MACE-MPA-0 (machine-learned potential) predicts that Fe2NiPtSn4V4 (I-4) (on the lattice of Nb4Fe2NiPtSn4) has a bulk modulus of 93 GPa.

Experiment gives TaNi2 (I4/mmm) a volume of 13.11 Å³/atom (diffraction). SevenNet-l3i5 (machine-learned potential) predicts that TaNi2 (Fd-3m) has a volume of 12.9 Å³/atom.

r2SCAN predicts that In2MgS2Se2 (C2) has a volume of 27.0 Å³/atom.

As measured, Pb2O3 (P21/c) has a volume of 15.28 Å³/atom (diffraction). r2SCAN+rVV10 gives Pb2O3 (R-3) a volume of 16.8 Å³/atom.

Experimentally, In0.5Al0.5P (zincblende random alloy, F-43m) has a smallest direct gap of 2.6 eV (film, low-temperature optical absorption). evGW0@r2SCAN predicts that InAlP2 (P3m1) (on the lattice of InAlAs2) has a calculated band gap of 1.93 eV.

r2SCAN+rVV10 predicts that Nb3S7TeW (Pm) (-2.4% biaxial strain in the (001) plane) has a density of states within about 0.4 eV of the Fermi level of 0.588 states/eV per atom, an energy relative to the unstrained cell of 18.89 meV/atom and a mean in-plane stress, positive in tension of -6.248 GPa.

PBEsol predicts that Fe3Ni2 (P4/mmm) (+0.8% uniaxial strain along [100]) has a volume of 10.9 Å³/atom.

In experiments on As2SnZn (I-42d), the volume is 25.04 Å³/atom (diffraction). PET-OMAD-S (machine-learned potential) predicts that As2SnZn (Fdd2) has a volume of 25.1 Å³/atom.

PET-OMat-S (machine-learned potential) predicts that Nb3PdV5 (Imm2) has an energy of formation of -0.03 eV/atom.

r2SCAN predicts that Sn8GeC7 (P-4) has a volume of 20.8 Å³/atom.

r2SCAN+rVV10 predicts that CrH6InSn (P-6m2) has a net moment of 0.11 μB/atom.

PBEsol predicts that γ-Cu3Sn (Fm-3m) has a density of states within about 0.2 eV of the Fermi level of 0.211 states/eV per atom and a mean Fermi velocity of 12.40 10⁵ m/s.